Simulation summary

formula  symmetry  measured  theory  remark  result
AgLi2As  F-43m  -  HSE06 hybrid DFT  -  calculated E_g (direct) 0.27 eV; density ρ 5.25 g/cm3; energy relative to competing phases 26 meV per atom
NaTiO(PO4)  C2/c  -  r2SCAN meta-GGA  -  net magnetization 0.0 μ_B/atom
PtSbS  Pmn2_1  -  r2SCAN, for the best-conducting or the mean polarisation  above a zero of ε1 at 1.36 eV that is too damped to count  lowest plasmon excitation energy (polarization-averaged or polarized along the best-conducting direction) 18.78 eV
tetragonal double perovskite Sr2CdWO6  I4/m  -  HSE06 hybrid DFT  -  calculated E_g (direct) 4.71 eV; density ρ 6.92 g/cm3; energy relative to competing phases 19 meV per atom
ZnPtK2O  I4mm  -  r2SCAN meta-GGA  -  formation enthalpy -0.5 eV/atom
NaMgHfH5  R3m  -  r2SCAN meta-GGA  -  net magnetization 0.0 μ_B/atom
La2C2S  C2/m  -  r2SCAN meta-GGA  -  V/N 21 Å³/atom
Tl4Al3Si3O12Cl  P-43n  -  r2SCAN meta-GGA  -  formation enthalpy -2.5 eV/atom
PdNiSb2  P-3m1  -  r2SCAN+rVV10  -  net magnetization 0.0 μ_B/atom
TiSiSe4  C2/m  -  r2SCAN, of the electrons alone, at long wavelengths  -  n_max − n_min 1.143; refraction index 3.190
ilmenite cadmium titanium oxide  -  volume 11.85 Å³/atom (diffraction)  r2SCAN meta-GGA  -  V/N 12 Å³/atom
Pd4Mn2As  I4/mmm  -  r2SCAN meta-GGA  -  largest atomic magnetic moment 4.11 μB; magnetization 0.00 T; absolute value of the spin polarization at E_F 0.0 %; energetic preference for ferromagnetism over the lowest-lying alternative ordering -160 meV per magnetic atom
LaN2  C2/c  -  linear response in PBEsol  -  electron-phonon coupling strength 0.43
SnGeSe2  R-3m  -  HSE06 hybrid DFT  -  calculated E_g 0.0 eV
In2Li  F-43m  -  DFT (PBEsol)  -  logarithmically averaged phonon energy ħω_log 7.6 meV; λ_L (clean limit) 41 nm; intrinsic coherence length ξ_0 784 nm; relative width of the superconducting gap distribution on the Fermi surface 18 %; λ_ep⟨(ħω)²⟩ 118 meV²
AcPO4  Cmcm  -  PET-OMat, Reuss's bound at 300 K (on a structure that the potential relaxed and DFT didn't)  -  MLFF Reuss bound on the bulk modulus at room temperature 86 GPa
AlGaCaAs2  R3m  -  r2SCAN+rVV10  -  density ρ 4.17 g/cm3; energy relative to competing phases 28 meV per atom; energy of cohesion 3.83 eV/atom
Cs2TiCl6 (cesium hexachlorotitanate)  Fm-3m  -  DFT-LDA  -  attenuation length at a wavelength of 30.4 nm from time-dependent DFT 68.2 nm; attenuation length at a wavelength of 58.4 nm from time-dependent DFT 9.4 nm; reflectivity at 30.4 nm (TDDFT) 0.28 %; reflectivity at 58.4 nm (TDDFT) 13.3 %; 1/e absorption depth at 30.4 nm normalised to that at 58.4 nm 7.2
K3Ta3O6(BO3)2  P-62m  volume 13.02 Å³/atom (diffraction)  r2SCAN meta-GGA  -  V/N 13 Å³/atom
AlAuGeTe3  R3m  -  r2SCAN meta-GGA  -  clamped-ion dielectric permittivity ε(∞) 22.39
Pb2MgUO6  R3  -  HSE06 hybrid DFT  -  calculated E_g (direct) 2.80 eV
AlB2 (aluminum diboride)  P6/mmm  -  DFT (PBEsol)  -  αK_T (PBEsol, 300 K) 5.14 MPa/K
tetragonal InTe  I4/mcm  -  r2SCAN+rVV10  -  net magnetization 0.0 μ_B/atom
Ba5O4(O2)  Cm  -  DFT (PBEsol)  -  density ρ 6.02 g/cm3